Simulation summary

r2SCAN predicts that SnGe5N8 (Pm) (-2.4% biaxial strain in the (001) plane) has a cell parameter a of 7.924 angstrom, a unit cell dimension b of 3.063 angstrom, a c-axis lattice parameter of 8.258 angstrom, a ρ of 5.578 g/cm^3, a mean nearest-neighbour distance of 1.836 angstrom and a shortest center-to-vertex distance in the Sn coordination polyhedron of 1.962 angstrom.
HSE06 predicts that InAl2GaAs3Sb (P1, #1) (P1 chemical order, 58% hetero-pairs) has a calculated energy band gap of 1.18 eV.
MACE-MPA-0+D3(BJ) (machine-learned potential) predicts that BaSr2Hf3O9 (P4/mmm, #123) has a volume per atom of 14.2 Å^3/atom.
r2SCAN+rVV10 gives TaP (P-6m2) (-0.75% biaxial strain in the (11-20) plane) an electronic density of states near the Fermi level (within about 0.2 eV) of 0.143 states/eV per atom.
GW (G0W0@PBE) gives GaAl2As3 (P3m1) a calculated energy band gap of 1.72 eV.
PBEsol gives Fe6AgSn4 (R-3m, #166) a calculated energy band gap of 0.00 eV.
r2SCAN+rVV10 gives TiSSe (P-6m2) (on the lattice of MoSSe) an electronic density of states near the Fermi level (within about 0.4 eV) of 0.367 states/eV per atom.
revPBE predicts that Hf2ZrTiSi4 (Pm) (+1.6% biaxial strain in the (010) plane) has an electronic density of states near the Fermi level (within about 0.2 eV) of 0.287 states/eV per atom.
PBE gives xifengite (Fe5Si3) (+2% (0001) biaxial strain) an electronic density of states near the Fermi level (within about 0.4 eV) of 0.864 states/eV per atom, a spin polarization P close to the Fermi level of -53.56 %, a largest single-site spin moment (m_max) of 1.948 μB, an energy difference ΔE with respect to the unstrained lattice of 11.08 meV atom⁻¹ and an average in-plane stress (tensile positive) of 7.617 GPa. In the lab, unstrained Fe5Si3 (Mn5Si3 type, P63/mcm) shows an ordered moment of 1.55 μB (for Fe, other of two inequivalent Fe sites).
r2SCAN predicts that TaTi2VO8 (Cm, #8) has a volume per atom of 12.4 Å^3/atom.
PBE+D3(BJ) gives Al2NP (P-6m2, #187) a hole effective mass (harmonic mean over directions) of 1.199 m_e.
PBE gives Cd4SSe2Te (Cm, #8) (-3% axial strain in the [010] direction) a volume per atom of 29.7 Å^3/atom.
HSE06 gives cubic perovskite PbZrO3 a calculated energy band gap of 3.50 eV.
r2SCAN predicts that beta-tin Ge (I41/amd, #141) has a volume per atom of 18.6 Å^3/atom. Experiment gives Ge (Fd-3m) a volume of 22.63 Å³/atom (298 K, diffraction).
vdW-DF-cx gives Cd2ZnS3 (P3m1, #156) a calculated minimum direct band gap of 1.126 eV.
PBE+D3(BJ) gives TlGaSeTe (P3m1, #156) a heat of formation of -0.20 eV per atom.
PBEsol predicts that LaSiGeTaO8 (I-4m2, #119) (-1.5% (100) biaxial strain) has a calculated energy band gap of 3.11 eV.
PBE predicts that Fe3Co (Cmmm, #65) (-3% axial strain in the [010] direction) has a cell parameter a of 2.882 angstrom, a unit cell dimension b of 3.908 angstrom, a c-axis lattice parameter of 8.064 angstrom, a ρ of 8.280 g/cm^3, a mean nearest-neighbour distance of 2.428 angstrom and a shortest center-to-vertex distance in the Fe coordination polyhedron of 2.428 angstrom.
HSE06@PBE predicts that PbPSe3 (P21/c, #14) (in the unit cell of SnPSe3) has a calculated minimum direct band gap of 2.499 eV.
PBEsol predicts that alpha-VSO5 (spin polarisation off) has a cell parameter a of 6.283 angstrom, a c-axis lattice parameter of 4.090 angstrom, a ρ of 3.353 g/cm^3 and a mean nearest-neighbour distance of 1.516 angstrom. Measurements on VSO5 (α, P4/n) find a = 6.261, c = 4.101 Å (powder) and a density of 3.36 g/cm³ (powder, X-ray density).
HSE06@PBE gives GaBN2 (P-62m) (at 2 GPa) a calculated energy band gap of 3.31 eV.
PBE gives InGaN2 (P3m1, #156) (-2.4% axial strain in the [1-100] direction) (remark: doubtful: the gap is so narrow that the bands may be crossed or inverted) a calculated energy band gap of 0.05 eV. When In0.5Ga0.5N (alloy, wurtzite, P63mc) is measured, the band gap is 1.75 eV (film, 295 K, optical absorption).
MACE-MPA-0 (machine-learned potential) gives HfO2 (Pca21) a ΔE relative to Pbca of 16.67 meV atom⁻¹.
LDA predicts that alpha-NiS (P63/mmc, #194) (-2.4% (0001) biaxial strain) has an electronic density of states near the Fermi level (within about 0.2 eV) of 0.578 states/eV per atom, an average electron speed at the Fermi level of 3.590 10⁵ m/s, an energy difference ΔE with respect to the unstrained lattice of 11.60 meV atom⁻¹ and an average in-plane stress (tensile positive) of -6.147 GPa.
LAK gives WGeSi (I4mm, #107) (+1.5% (001) biaxial strain) an electronic density of states near the Fermi level (within about 0.2 eV) of 0.082 states/eV per atom, an energy difference ΔE with respect to the unstrained lattice of 9.283 meV atom⁻¹ and an average in-plane stress (tensile positive) of 6.790 GPa.
PBEsol gives GaAlPAs (P3m1, #156) (-1% (0001) biaxial strain) a relative change in the (0001) interplanar spacing of 0.464 %.
MACE-MPA-0 (machine-learned potential) gives AuPd2NiSi4 (Pm, #6) (remark: without LO-TO splitting) an ω_max(Γ) of 347 1/cm.
PBE predicts that CoNi4Si10 (R-3m, #166) (-2% axial strain in the [0001] direction) has an electronic density of states near the Fermi level (within about 0.4 eV) of 0.239 states/eV per atom, an energy difference ΔE with respect to the unstrained lattice of 3.898 meV atom⁻¹ and a uniaxial normal stress (compression negative) of -4.855 GPa.
MACE-MPA-0 (machine-learned potential) predicts that rock-salt ThC has a longitudinal wave velocity of the polycrystalline aggregate of 4.591 km/s, a transverse elastic wave velocity in the polycrystal of 2.467 km/s and a Debye temperature from elastic constants of 307.1 K. When it is measured, the Debye temperature is 262 K (calorimetric, heat capacity).
r2SCAN predicts that Pb2ScTaO6 (P4/mmm, #123) (at 8 gigapascals) has a calculated minimum direct band gap of 2.343 eV.
PBE+D3(BJ) gives WSSe (P-3m1) (+4.5% shear strain between [1-100] and [11-20]) a lowest optical-branch frequency at the BZ center (negative for an imaginary mode) of 26.72 1/cm, a mean high-frequency relative permittivity of 12.46 and an orientationally averaged refractive index in the long-wavelength limit of 3.529.
SevenNet-0 (machine-learned potential) gives CdIn2 (Fm-3m, #225) a heat of formation of 0.00 eV per atom.